Formula & Symmetry & Case & Method & Remark & Result & experiment \\
\hline
MnPtAl₄ & I422 & on the lattice of MnCuAl4 & GGA-PBE & - & mean nearest-neighbour distance 2.550 angstrom; ⟨d_NN⟩ (Pt site, 10-fold coordination) 2.565 angstrom & - \\
Li₂NbBiO₆ & R3̄ & - & GGA-PBE & - & formation energy per atom -1.89 eV/atom & - \\
Sr₂ZrTiO₆ & Fm3̄m & -3% uniaxial strain along [001] & MACE-MPA-0 (machine-learned potential) & - & mean atomic volume 13.3 A^3/atom & - \\
Sb₄S₃Te₃ & C2/m & -2% biaxial strain in the (001) plane & PET-OMat-S+D3(BJ) (machine-learned potential) & - & total energy per atom referenced to zero strain 3.899 meV atom⁻¹; direction-averaged in-plane stress σ_ip (positive for tension) -1.125 GPa & - \\
PtNiSi₄ & R3̄m & - & MS2 & - & near-Fermi-level density of states (DOS, window half-width ≈ 0.4 eV) 0.267 states/eV per atom & - \\
Co₃Ti₂Si₄ & P3̄m1 & - & GGA-PBE & doubtful: it includes the strain energy of another functional's geometry & formation energy per atom -0.37 eV/atom & - \\
Ni2InSb & P21 & at 6 GPa & LDA & - & mean atomic volume 15.0 A^3/atom & - \\
Sb₂SeTe₂ & - & two-dimensional crystal & GGA-PBEsol & - & wavenumber of the lowest-lying optical phonon at the Brillouin zone centre (negative if imaginary) 46.29 cm⁻¹ & - \\
In₂AlP₂As & Imm2 & - & PET-OMAD-S (machine-learned potential) & - & formation energy per atom -0.30 eV/atom & - \\
SnZnSe₂ & P6̄m2 & - & rev-vdW-DF2 & doubtful & hole eff. mass (directional harmonic avg.) 0.394 m0 & - \\
lanthanum oxide & P3̄m1 & +2.4% biaxial strain in the (10-10) plane & LDA & - & computed band-gap energy 3.68 eV & unstrained La2O3 (P-3m1): band gap = 6.0 eV \\
Ge₃Si & P3m1 & - & GGA-PBEsol & - & mean atomic volume 22.2 A^3/atom & - \\
α-tin & Fd3̄m & - & PBEsol+D3(BJ) & - & computed band-gap energy 0.00 eV & band gap = 0.0 eV (α, 300 K) \\
FeSi-type ruthenium monosilicide & P2₁3 & - & HSE06@PBE & doubtful: the step to a band edge, which was taken from another method's bands, may not hold here & computed minimum direct band gap 0.451 eV & band gap = 0.26 eV (electrical transport) \\
PbSnCdSe₃ & I4mm & - & LDA & - & near-Fermi-level density of states (DOS, window half-width ≈ 0.2 eV) 0.065 states/eV per atom & - \\
In₃P₂As & I4̄m2 & - & LDA & - & C33 96.29 GPa; C44 43.10 GPa; Poisson's ratio (Voigt–Reuss–Hill average) 0.296; H_V (empirical estimate) 4.899 GPa; longitudinal wave speed c_L in a polycrystal 4.620 km/s; aggregate shear-wave velocity V_S 2.488 km/s & - \\
zinc-blende gallium antimonide & F4̄3m & - & GGA-PBE & - & mean atomic volume 30.0 A^3/atom & - \\
PbRuO₃ & R3m & on the lattice of PbZrO3 & GGA-PBEsol & - & total magnetic moment per atom 0.38 Bohr magnetons per atom & - \\
YScPb & I4/mmm & -2.25% biaxial strain in the (001) plane & r²SCAN & - & near-Fermi-level density of states (DOS, window half-width ≈ 0.2 eV) 1.190 states/eV per atom; total energy per atom referenced to zero strain 12.75 meV atom⁻¹; direction-averaged in-plane stress σ_ip (positive for tension) -3.478 GPa & - \\
SrMn2BiO6 & I4mm & -2.4% uniaxial strain along [100] & MACE-MPA-0 (machine-learned potential) & - & mean atomic volume 12.2 A^3/atom & - \\
MgHg₃O₄ & Pm & - & SevenNet-l3i5 (machine-learned potential) & - & mean atomic volume 16.8 A^3/atom & - \\
SnSi₄CGe₄ & R3m & - & GGA-PBE & doubtful & near-Fermi-level density of states (DOS, window half-width ≈ 0.2 eV) 0.063 states/eV per atom & - \\
body-centered cubic gold & - & - & SCAN & - & near-Fermi-level density of states (DOS, window half-width ≈ 0.2 eV) 0.273 states/eV per atom; Fermi velocity averaged over the Fermi surface 14.64 10⁵ m/s; C11 164.9 GPa; C12 169.9 GPa; C44 60.00 GPa & - \\
ZrSi₃O₈ & Fmm2 & -1.5% biaxial strain in the (100) plane & r²SCAN & - & mean atomic volume 20.2 A^3/atom & - \\